Calculated properties

compound  symmetry  system  functional  remark  result  measured
PbCaVO4  I4mm  -  r2SCAN+rVV10  -  theoretical band gap 0.00 eV  -
Co  Fm-3m  -  CHGNet 0.3.0 (machine-learned potential)  -  bulk modulus B$_{0}$ 121 GPa  bulk modulus 187 GPa (fcc)
ZnGeN$_{2}$  Pna2$_{1}$, #33  lattice parameters set to ZnSiN$_{2}$ values  PBE  -  m$_{e}$* 0.21 m0  -
Al$_{3}$PAs$_{2}$  Imm2, #44  -  GFN1-xTB (tight binding)  -  θ$_{D}$^el 367.4 K  -
ordered In$_{0.75}$Ga$_{0.25}$N  P3m1, #156  (10-10) biaxial strain, ε = +1.2%  CHGNet 0.3.0 (machine-learned potential)  -  E$_{strained}$ − E$_{unstrained}$ 2.062 meV/atom; average in-plane stress (tensile positive) 1.844 GPa  -
Co$_{2}$PtNiAs$_{2}$  P-62m, #189  -  r²SCAN  doubtful  electronic DOS in a window of about ±0.4 eV centered on the Fermi energy 0.620 states/eV per atom  -
LiO  P4$_{2}$/mmc, #131  -  PBEsol  -  density ρ 1.831 g/cm^3; average nearest-neighbor distance 1.896 Å; lattice constant a 3.324 Å; cell parameter along the c axis 3.765 Å; average nearest-neighbor distance at the 4-coordinate Li site 1.910 Å  LiO (hexagonal, P63/mmc): density 2.31 g/cm³ (298 K)
LiCrS$_{2}$  P-3m1, #164  -  PBEsol  not the ground state  mean atomic volume 15.2 Å³/atom  volume 15.57 Å³/atom (diffraction)